WMoS4, sheet, +2% uniaxial strain along a shortest lattice vector; HSE06@PBE; calculated lowest direct bandgap: 2.309 eV
NbSiC2 (P3m1), P3m1 order with 12% unlike pairs; GGA-PBEsol; mean atomic volume: 12.1 Å^3/atom
BaTl2 intermetallic (P63/mmc, #194), biaxial ε_∥ = +0.5%, (0001) plane; LDA; mean atomic volume: 32.2 Å^3/atom
indium gallium antimonide InGaSb2 (P3m1, #156); GGA-PBE; mean atomic volume: 33.3 Å^3/atom
Ge5Sn (I-4m2); GFN1-xTB (tight binding); mean atomic volume: 25.5 Å^3/atom
tungsten sulfide WS3 (Pm-3m, #221); PBEsol+U; electronic density of states near the Fermi level (within about 0.2 eV): 0.592 states/eV per atom
MnFeCo6 (P4/mmm); revPBE; magnetization M: 1.77 μ_B/atom
GaAlNAs (P3m1, #156), biaxial ε_∥ = +1.6%, (0001) plane; RPBE; electronic density of states near the Fermi level (within about 0.2 eV): 0.094 states/eV per atom
Cu2Ga3Al3 intermetallic (P-4m2, #115), at the lattice parameters of Ag2Ga3Al3; GGA-PBE; calculated E_g: 0.00 eV
Ag5In3Sn4 intermetallic (Pmm2, #25); r²SCAN (remark: doubtful: it includes the strain energy of another functional's geometry); ΔH_f: 0.12 eV atom⁻¹
tungsten chromium oxide W2CrO9 (P4/mmm, #123); GGA-PBE; magnetization M: 0.00 μ_B/atom
Co3Pd2 intermetallic (I4/mmm, #139), ferromagnetic; GGA-PBE; magnetization M: 1.19 μ_B/atom
MgCu6Zn intermetallic (P4/mmm, #123), biaxial ε_∥ = +1.6%, (110) plane; CHGNet 0.3.0 (machine-learned potential); ΔE vs. the undeformed cell: 2.799 meV atom⁻¹; average in-plane stress (tensile positive): 2.099 GPa
BiSbTe3, two-dimensional structure, ε_biax = +3% in plane; PBE+D3(BJ); calculated lowest direct bandgap: 0.998 eV
Ta3CN2 (P63/mmc, #194); GGA-PBEsol; mean atomic volume: 10.9 Å^3/atom
lead zinc telluride PbZnTe2 (R-3m, #166); GGA-PBE; electronic density of states near the Fermi level (within about 0.2 eV): 0.175 states/eV per atom; mean carrier speed at the Fermi energy: 5.475 10⁵ m/s
aluminum tantalum oxide AlTaO4 (C2/c, #15); GLLB-SC; calculated E_g: 5.64 eV
AsTe (Fm-3m); PET-OMAD-S (machine-learned potential); ΔH_f: 0.05 eV atom⁻¹
Sr (Im-3m); CHGNet 0.3.0 (machine-learned potential); mean atomic volume: 54.0 Å^3/atom [measured: Sr (Fm-3m): volume = 56.32 Å³/atom (diffraction)]
calcium bismuth hydride Ca2BiH (P-6m2, #187), at a pressure of 6 GPa; LAK; calculated E_g: 1.55 eV
lead hafnium titanium oxide Pb3HfTi2O9 (Pmm2, #25); SevenNet-l3i5 (machine-learned potential); polycrystalline shear modulus in the Voigt-Reuss-Hill approximation: 28.67 GPa; modulus of elasticity (Hill average): 75.05 GPa; VRH Poisson's ratio: 0.309; polycrystalline P-wave velocity: 3.540 km/s; aggregate shear-wave velocity V_S: 1.863 km/s; θ_D from elastic constants: 257.7 K
VN (P63/mmc); LAK; ΔH_f: -1.18 eV atom⁻¹ [measured: VN (Fm-3m): formation enthalpy = -1.125 eV/atom (298.15 K)]
Mo2Se3Te (P3m1, #156), biaxial ε_∥ = +0.5%, (0001) plane; PBE+D3(BJ); mean atomic volume: 20.9 Å^3/atom
RbCs4Cl3Br2 (P4/mmm, #123); HSE06@PBE; calculated E_g: 5.50 eV
lead hafnium niobium oxide Pb2HfNbO6 (I4mm, #107), at the lattice parameters of Pb2HfTiO6; GGA-PBEsol; electronic density of states near the Fermi level (within about 0.2 eV): 0.387 states/eV per atom
MoAl5 (P6322), +1% uniaxial strain along [0001]; vdW-DF-C09; electronic density of states near the Fermi level (within about 0.4 eV): 0.201 states/eV per atom
rhombohedral RbGeI3; GW (G₀W₀@PBE); calculated lowest direct bandgap: 1.473 eV
SnSiO4 (Pc), -1% biaxial strain in the (001) plane; GGA-PBEsol; ΔE vs. the undeformed cell: 0.599 meV atom⁻¹; average in-plane stress (tensile positive): -0.676 GPa
Li3TaSe2Te2 (Cmm2); MACE-MPA-0 (machine-learned potential); mean atomic volume: 33.8 Å^3/atom
CrMnGe (Ima2); GGA-PBE; mean atomic volume: 13.5 Å^3/atom
Al6N5P (P3m1, #156); SevenNet-0 (machine-learned potential); ΔH_f: -1.18 eV atom⁻¹
GaIn2PAs2 (P3m1, #156); PET-OMAD-S (machine-learned potential); polycrystalline shear modulus in the Voigt-Reuss-Hill approximation: 29.10 GPa; modulus of elasticity (Hill average): 75.06 GPa; elastic modulus C11: 104.5 GPa; elastic modulus C12: 39.87 GPa; elastic modulus C13: 33.59 GPa; elastic modulus C33: 112.7 GPa